- intermetallic Rh3Ni3Ru2Al8 (space group P4/mmm), -0.5% equibiaxial strain in (001): PBEsol mean atomic volume 13 Å³/atom
- InGa3N2As2 (space group Cm), 3 GPa: PBEsol mean atomic volume 17 Å³/atom
- manganese mercury sulfide (Mn3HgS4) (space group Pmm2): HSE06 (remark: not the ground state) mean atomic volume 24 Å³/atom
- barium iron iridium oxide (BaFeIrO6) (space group P312), 1.5 GPa: vdW-DF-cx (remark: doubtful) mean atomic volume 14 Å³/atom
- intermetallic TaNbWMo (space group P4222): r2SCAN+SOC mean atomic volume 17 Å³/atom
- Sc2GeO4 (space group Fd-3m): PBEsol mean atomic volume 13 Å³/atom
- HfZrTi2Te8 (space group P2/m): r2SCAN+D3(BJ) mean atomic volume 29 Å³/atom
- potassium tantalum niobium oxide (K2TaNbO6) (space group Cm): PET-OMAD-S (machine-learned potential) (remark: doubtful) mean atomic volume 13 Å³/atom
- PdNi4Cu4In3 (space group P3m1), at 9 GPa: PBEsol mean atomic volume 13 Å³/atom
- In6AlAs6Sb (space group R3m): SOGGA mean atomic volume 28 Å³/atom
- barium germanide (BaGe2) (space group P6/mmm): PBEsol mean atomic volume 27 Å³/atom [measured: BaGe2 (I41/amd): volume 27.76 Å³/atom (diffraction)]
- TiGeO4 (space group C2/m), C2/m site ordering, fraction of unlike pairs = 75%: r2SCAN mean atomic volume 11 Å³/atom
- cesium potassium chromium fluoride (Cs2KCrF6) (space group Fm-3m): MACE-MPA-0 (machine-learned potential) mean atomic volume 20 Å³/atom [measured: volume 18.25 Å³/atom (diffraction)]
- iron cobalt silicide (Fe3CoSi4) (space group R3), +3.6% equibiaxial strain in (0001): r2SCAN (remark: doubtful) mean atomic volume 11 Å³/atom
- GeS2 (space group I-42d): LDA (remark: doubtful: it relaxed to a cell whose proportions differ from the given one's by over 8%) mean atomic volume 22 Å³/atom [measured: volume 22.88 Å³/atom (diffraction)]
- lithium hafnium chloride (LiHf2Cl6) (space group P-31m): LDA mean atomic volume 20 Å³/atom
- intermetallic Zr3VAu2 (space group Cm): PET-MAD-S 1.6 (machine-learned potential) (remark: doubtful: it relaxed to a cell whose proportions differ from the given one's by over 8%) mean atomic volume 19 Å³/atom
- NaLaSi2O6 (space group P4/mmm): PBEsol mean atomic volume 10 Å³/atom
- orthorhombic MnAl6, -0.8% [010] uniaxial strain: PBEsol mean atomic volume 15 Å³/atom
- Pb4SnSe2Te3 (space group R3m), at 1 GPa: GFN1-xTB (tight binding) mean atomic volume 27 Å³/atom
- intermetallic NbW2Pt2Al4 (space group C222), 4 GPa: PBEsol mean atomic volume 15 Å³/atom
- W2ZrPd4Ge2Si2 (space group Immm): HSE06 mean atomic volume 15 Å³/atom
- intermetallic PtZn7 (space group Fm-3m): PBEsol mean atomic volume 14 Å³/atom
- Cu3AgCd2Si2Se4Te4 (space group C2): MACE-MPA-0 (machine-learned potential) mean atomic volume 27 Å³/atom